Simulation summary

r²SCAN+rVV10 predicts that BiMgSe2 (R-3m) has a mean atomic volume of 25.8 A^3/atom. a fit to the RPA's screening (on r²SCAN's bands) gives Cs4NiP3PdSb (P21/m, monoclinic) a range-separation parameter of 1.13 Å⁻¹. DFT (r2SCAN) gives Co5Pt intermetallic (R-3m, rhombohedral) a mass per unit volume of 11.66 g/cm³, an energy relative to competing phases of 42 meV/atom, an E_coh per atom of 4.92 eV/atom and a total density of states (TDOS) at E_F of 0.83 per eV per atom. DFT (r2SCAN) gives BaO7Si2Ti (P4bm, tetragonal) a mean atomic volume of 14.0 A^3/atom. In the lab, BaO7Si2Ti (P-1) shows a volume of 13.37 Å³/atom (295 K, diffraction). r²SCAN+rVV10 gives the (110) facet of Ag3P6Pb2Si3 (I-43m, cubic) (remark: may be polar) a specific surface energy of 0.98 J/m^2. DFT (r2SCAN) gives GaN2OP (Cc, monoclinic) a computed E_g of 4.64 eV. r²SCAN+U predicts that Ca2Tm2Cu5O10 (calcium thulium copper oxide) (P21/c, monoclinic) has a ΔE_f of -2.17 eV/atom. r²SCAN+rVV10 gives Na5Sn2Bi intermetallic (P4/mmm, tetragonal) a spectral width of the transparent region above the lowest plasmon frequency of 0.00 eV, a spectral width of the hyperbolic region of 0.00 eV, a CIELAB chroma C*_ab of 17, a lightness index L* of 76, a colour coordinate a* of -4 and a CIELAB b* of 16.